DFT results

Task: estimate the r2SCAN result for C2 N1 Nb3 (P6_3/mmc).
Answer: atomic volume 11.2 Å3/atom

Q: What does r2SCAN give for B4 Ir1 Mg1 (Pbam)?
A: The atomic volume is 9.5 Å3/atom.

Task: estimate the revTPSS result for Al1 Hf1 In1 Si4 Y3 (Pm).
Answer: atomic volume 19.6 Å3/atom

Task: estimate the r2SCAN result for CaPt3O7 (R-3).
Answer: atomic volume 13.5 Å3/atom

Q: What does r²SCANh give for Cs1 Ga1 Hf2 O6 (Immm)?
A: The atomic volume is 16.4 Å3/atom.

Q: What does r²SCAN+rVV10 give for 2H-LiNbS2 (P63/mmc)?
A: The atomic volume is 15.7 Å3/atom.
Experiment gives LiNbS2 (P63/mmc) a volume of 15.49 Å³/atom (diffraction).

Task: estimate the HSE06 result for NaGa3N3H (P3m1).
Answer: atomic volume 11.7 Å3/atom

Task: estimate the r2SCAN result for Ag1 As1 O6 Te1 (P-31c).
Answer: atomic volume 12.9 Å3/atom

Q: What does HSE06 give for Ba1 La1 N3 Nb2 O3 (R3)?
A: The atomic volume is 13.6 Å3/atom.

Task: estimate the HSE06 result for As1 Br4 I3 Mg2 (P-3).
Answer: atomic volume 38.9 Å3/atom

Task: estimate the HSE06+D3 result for Ag1 Al2 Li1 Te4 (I-4).
Answer: atomic volume 28.5 Å3/atom

Task: estimate the r²SCAN+rVV10 result for Na1 O2 Sb1 (Pca2_1).
Answer: atomic volume 16.6 Å3/atom

Q: What does r2SCAN give for Bi1 Hf1 Ir2 Sn1 Ta1 (P-4m2)?
A: The atomic volume is 20.9 Å3/atom.

Task: estimate the HSE06 result for pyrite-type CdSe2.
Answer: atomic volume 24.9 Å3/atom

Q: What does r²SCAN+D4 give for As3 S4 Si3 W2 (P-3)?
A: The atomic volume is 21.0 Å3/atom.

Q: What does r2SCAN give for ordered Sr0.5Ca0.5N2 (I4_1/amd)?
A: The atomic volume is 14.3 Å3/atom.

Q: What does rev-vdW-DF2 give for Bi2Sb2C3H6Te5Cl2 (P-1)?
A: The atomic volume is 22.3 Å3/atom.

Q: What does r2SCAN give for LiBiS2 (R-3m)?
A: The atomic volume is 21.5 Å3/atom.

Q: What does r²SCAN+U give for Fe1 O3 Ti1 (Pna2_1)?
A: The atomic volume is 10.2 Å3/atom.
When Fe1 O3 Ti1 (R-3) is measured, the volume is 10.53 Å³/atom (diffraction).

Q: What does r2SCAN give for Bi2 Hf4 Ir3 Pt2 Sc1 Sn2 Te1 (Imm2)?
A: The atomic volume is 21.6 Å3/atom.

Task: estimate the r2SCAN result for K3 N3 W1 (C2/m).
Answer: atomic volume 20.3 Å3/atom

Task: estimate the r²SCAN+rVV10 result for YPdGe2 (Cmcm).
Answer: atomic volume 19.1 Å3/atom

Task: estimate the HSE06 result for Zr3N4 (R-3m).
Answer: atomic volume 13.7 Å3/atom
When Zr3N4 (I-43d) is measured, the volume is 10.94 Å³/atom (diffraction).

Q: What does r²SCAN+U give for Ge1 O4 Ti1 (Cmmm)?
A: The atomic volume is 9.9 Å3/atom.

Task: estimate the r2SCAN result for Al3 B8 Co10 (Immm).
Answer: atomic volume 8.7 Å3/atom

Task: estimate the r2SCAN result for Bi4 Co4 Na1 Sc1 Te2 Zr4 (P3m1).
Answer: atomic volume 22.1 Å3/atom

Q: What does HSE06+D3 give for BONH2 (P21/c)?
A: The atomic volume is 8.3 Å3/atom.

Q: What does r2SCAN give for B6 O12 Te1 (R-3)?
A: The atomic volume is 12.1 Å3/atom.

Task: estimate the HSE06 result for Fr2Mg2(SO4)3 (P213).
Answer: atomic volume 14.3 Å3/atom

Task: estimate the r²SCAN+rVV10 result for As4 Cd1 Ga2 Ge1 (Pmn2_1).
Answer: atomic volume 23.7 Å3/atom

Task: estimate the HSE06+D3 result for Br1 In1 Se1 (P2_1/c).
Answer: atomic volume 27.2 Å3/atom

Q: What does optB88-vdW give for Al1 S2 Sb1 Te1 (Cmc2_1)?
A: The atomic volume is 27.0 Å3/atom.